Calculated properties

formula; space group; case; functional; remark; result; measured
AlGaSi2O6; P31m; -; r²SCAN; -; atomic volume 11.4 Å3/atom; -
Ni-Au-Zn compound Ni₃Au₂Zn₃; #115; -; PBEsol; -; density of electronic states g(E) within roughly 0.4 eV on either side of the Fermi level 0.576 states/eV per atom; -
MgNiSn2; Cmmm; (100) surface, 9.2 Å film; LDA; doubtful; density of electronic states g(E) within roughly 0.2 eV on either side of the Fermi level 0.588 states/eV per atom; -
neodymium cobalt silicide NdCoSi₃; #107; Gd-for-Nd substitution, 1/5 substitution; PET-OMat-S (machine-learned potential); -; substitutional energy -0.07 eV; -
Mg-Zn compound Mg₄Zn₃; #176; -; PET-OMat-S (machine-learned potential); -; ΔHf -0.05 eV atom⁻¹; -
Co-Ni-Al compound Co₂NiAl₃; #65; -; PET-OMat-S (machine-learned potential); -; bulk modulus B 166 GPa; -
Gd5Se2O10Br3; C2/m; Nb substituting for Se, 1 in 4; HISS; doubtful; calculated largest gap near EF 3.212 eV; -
hafnium molybdenum silicide HfMoSi; #189; (101̄0)-oriented surface, 18.2-Å-thick slab; TASK; -; work function 3.73 eV; -
sodium aluminum selenide NaAlSe₂; #122; Cl-for-Se substitution, 1/16 substitution; HSE06; -; "calculated largest gap near EF 2.845 eV; calculated HOMO-LUMO energy gap ΔEHL 0.222 eV; net spin magnetisation per cell 1 μB; largest local magnetic moment (spin contribution) 0.139 μB"; -
cobalt zinc silicide Co₂ZnSi; #123; (110)-oriented surface, 3.8-Å-thick slab; r2SCAN+rVV10; -; surface energy γ 2.48 J m-2; -
scandium bismuth sulfide Sc₄BiS₂; #11; -; HSE06; -; density of electronic states g(E) within roughly 0.4 eV on either side of the Fermi level 0.395 states/eV per atom; -
Cu2Sb-type MnAlGe; -; -; LDA; -; "density of electronic states g(E) within roughly 0.4 eV on either side of the Fermi level 0.625 states/eV per atom; spin polarization ratio near the Fermi energy -32.58 %; largest local magnetic moment (spin contribution) 1.950 μB"; ordered moment = 1.4 μB (powder, for Mn, neutron diffraction)